Calculated properties

| Formula | Symmetry | System | Method | Remark | Result | expt. |
|---|---|---|---|---|---|---|
| CuMo3 | R-3m | - | EAM (force field) | doubtful: it relaxed to a cell whose proportions differ from the given one's by over 8% | elastic stiffness c44 35.90 GPa; ν_VRH 0.350; speed of sound (longitudinal, polycrystalline) 4.398 km s⁻¹; shear sound speed (polycrystalline) 2.112 km s⁻¹; θD from elastic constants 277.9 K | - |
| L12 Pt₃Zn | - | - | PBEsol | - | elastic stiffness c44 111.4 GPa; ν_VRH 0.349; speed of sound (longitudinal, polycrystalline) 4.375 km s⁻¹; shear sound speed (polycrystalline) 2.104 km s⁻¹; θD from elastic constants 288.5 K | - |
| Hg₂SSe | P4̄m2 | lattice parameters set to Cd₂SSe values | PBEsol | - | elastic stiffness c44 13.49 GPa; ν_VRH 0.423; speed of sound (longitudinal, polycrystalline) 3.172 km s⁻¹; shear sound speed (polycrystalline) 1.160 km s⁻¹; θD from elastic constants 131.9 K | - |
| tetragonal La₂CoO₄ | I4/mmm | - | SevenNet-l3i5 (machine-learned potential) | - | elastic stiffness c44 29.92 GPa | - |
| TaW₂MoN₄ | P3̄m1 | - | MACE-MPA-0 (machine-learned potential) | - | elastic stiffness c44 180.1 GPa; ν_VRH 0.310; speed of sound (longitudinal, polycrystalline) 6.864 km s⁻¹; shear sound speed (polycrystalline) 3.604 km s⁻¹; θD from elastic constants 552.6 K | - |
| NaLaTi₂O₆ | P4/mmm | - | MACE-MPA-0 (machine-learned potential) | - | elastic stiffness c44 86.46 GPa; ν_VRH 0.284; speed of sound (longitudinal, polycrystalline) 8.029 km s⁻¹; shear sound speed (polycrystalline) 4.411 km s⁻¹; θD from elastic constants 640.1 K | - |
| LaScAl₂N₄ | R3̄m | - | PET-OMat-S (machine-learned potential) | - | elastic stiffness c44 77.54 GPa | - |
| 2H-Ge | - | - | PET-MAD-S 1.6 (machine-learned potential) | - | elastic stiffness c44 30.95 GPa; ν_VRH 0.237; Vickers hardness (empirical model) 5.741 GPa; speed of sound (longitudinal, polycrystalline) 4.590 km s⁻¹; shear sound speed (polycrystalline) 2.695 km s⁻¹; θD from elastic constants 312.6 K | Ge (Fd-3m): Poisson's ratio 0.207 (isotropic average of measured elastic constants), microindentation hardness 800 kgf/mm² (single crystal), longitudinal speed of sound 5400 m/s, transverse speed of sound 3.1 km/s (293 K), Debye temperature 366 K |
| YbMn₂SbBi | P3m1 | - | MACE-MPA-0 (machine-learned potential) | - | elastic stiffness c44 19.88 GPa | - |
| Cs2BaPbCl6 | P4/mmm | - | MACE-MPA-0+D3(BJ) (machine-learned potential) | - | elastic stiffness c44 4.16 GPa | - |
| Al₂NP | R3m | - | PET-OMat-S+D3(BJ) (machine-learned potential) | - | elastic stiffness c44 52.63 GPa | - |
| Ag2PdSn | P3m1 | - | PET-OMat-S (machine-learned potential) | - | elastic stiffness c44 19.48 GPa; ν_VRH 0.412; speed of sound (longitudinal, polycrystalline) 3.182 km s⁻¹; shear sound speed (polycrystalline) 1.230 km s⁻¹; θD from elastic constants 155.1 K | - |
| Ga₂PAs | P4̄m2 | - | SevenNet-l3i5+D3(BJ) (machine-learned potential) | - | elastic stiffness c44 45.59 GPa; ν_VRH 0.292; Vickers hardness (empirical model) 5.216 GPa; speed of sound (longitudinal, polycrystalline) 4.971 km s⁻¹; shear sound speed (polycrystalline) 2.692 km s⁻¹; θD from elastic constants 322.3 K | - |
| Co₃Cu₄Ti | P3m1 | - | SevenNet-0 (machine-learned potential) | - | elastic stiffness c44 20.20 GPa | - |
| CdZn₃S₃Se | R3m | - | Stillinger-Weber (force field) | - | elastic stiffness c44 34.35 GPa; ν_VRH 0.304; speed of sound (longitudinal, polycrystalline) 5.352 km s⁻¹; shear sound speed (polycrystalline) 2.839 km s⁻¹; θD from elastic constants 337.9 K | - |
| Ca2TiMnO6 | P4/mmm | - | PET-OMat-S (machine-learned potential) | not the ground state | elastic stiffness c44 92.11 GPa | - |
| BaNbMnSb₂ | I4̄m2 | - | SevenNet-0 (machine-learned potential) | - | elastic stiffness c44 5.50 GPa | - |
| Co₆PtPd | P4/mmm | - | EAM (force field) | - | elastic stiffness c44 89.86 GPa; ν_VRH 0.360; speed of sound (longitudinal, polycrystalline) 4.828 km s⁻¹; shear sound speed (polycrystalline) 2.256 km s⁻¹; θD from elastic constants 329.8 K | - |
| MgFe₂B₂ | I4/mmm | - | PET-OMat-S (machine-learned potential) | not the ground state | elastic stiffness c44 98.38 GPa; ν_VRH 0.293 | - |
| In5GaP5Sb | P3m1 | - | r2SCAN | - | elastic stiffness c44 25.66 GPa; ν_VRH 0.289; Vickers hardness (empirical model) 4.671 GPa; speed of sound (longitudinal, polycrystalline) 4.641 km s⁻¹; shear sound speed (polycrystalline) 2.526 km s⁻¹; θD from elastic constants 282.2 K | - |
| Na₂Mg₃Te₄ | P4̄3m | - | AM05 | - | elastic stiffness c44 7.03 GPa | - |
| Nb₃Te₄ | P6₃/m | - | PET-MAD-S 1.6 (machine-learned potential) | - | elastic stiffness c44 54.67 GPa; ν_VRH 0.263; speed of sound (longitudinal, polycrystalline) 3.653 km s⁻¹; shear sound speed (polycrystalline) 2.071 km s⁻¹; θD from elastic constants 230.0 K | - |
| CoCuAl₂ | Fm3̄m | - | r2SCAN | - | elastic stiffness c44 127.0 GPa; ν_VRH 0.303; speed of sound (longitudinal, polycrystalline) 6.605 km s⁻¹; shear sound speed (polycrystalline) 3.512 km s⁻¹; θD from elastic constants 509.6 K | - |
| NbAs | I41md | - | CHGNet 0.3.0 (machine-learned potential) | - | elastic stiffness c44 32.59 GPa; ν_VRH 0.412; speed of sound (longitudinal, polycrystalline) 5.080 km s⁻¹; shear sound speed (polycrystalline) 1.962 km s⁻¹; θD from elastic constants 253.4 K | Debye temperature 450 K (Weyl semimetal phase, single crystal, calorimetric, thermal relaxation calorimetry) |
| 1T-ZrSe2 | P-3m1 | on the lattice of SnSe2 | SevenNet-l3i5+D3(BJ) (machine-learned potential) | - | elastic stiffness c44 9.23 GPa; ν_VRH 0.227 | - |
| TaNb3Co8 | R3m | - | SevenNet-l3i5 (machine-learned potential) | - | elastic stiffness c44 66.37 GPa | - |
| InGaSe2 | R3m | - | PET-OMat-S+D3(BJ) (machine-learned potential) | - | elastic stiffness c44 9.69 GPa; ν_VRH 0.269 | - |
| ScYN₂ | P4/mmm | - | PET-MAD-S 1.6 (machine-learned potential) | - | elastic stiffness c44 138.1 GPa; ν_VRH 0.172; speed of sound (longitudinal, polycrystalline) 8.187 km s⁻¹; shear sound speed (polycrystalline) 5.154 km s⁻¹; θD from elastic constants 715.7 K | - |
| TaSi2C3 | P3m1 | - | PET-MAD-S 1.6 (machine-learned potential) | - | elastic stiffness c44 94.19 GPa; ν_VRH 0.246; speed of sound (longitudinal, polycrystalline) 7.620 km s⁻¹; shear sound speed (polycrystalline) 4.423 km s⁻¹; θD from elastic constants 645.6 K | - |
| KLi₂PS₄ | I4̄2m | - | MACE-MPA-0 (machine-learned potential) | - | elastic stiffness c44 15.30 GPa; ν_VRH 0.275; speed of sound (longitudinal, polycrystalline) 4.967 km s⁻¹; shear sound speed (polycrystalline) 2.768 km s⁻¹; θD from elastic constants 328.1 K | - |
| LaCaBi | I4/mmm | - | SevenNet-0 (machine-learned potential) | - | elastic stiffness c44 12.59 GPa; ν_VRH 0.330; speed of sound (longitudinal, polycrystalline) 2.780 km s⁻¹; shear sound speed (polycrystalline) 1.402 km s⁻¹; θD from elastic constants 145.0 K | - |
| BaHfAsBi | R3m | - | PET-MAD-S 1.6 (machine-learned potential) | - | elastic stiffness c44 50.34 GPa; ν_VRH 0.221; speed of sound (longitudinal, polycrystalline) 3.580 km s⁻¹; shear sound speed (polycrystalline) 2.142 km s⁻¹; θD from elastic constants 227.0 K | - |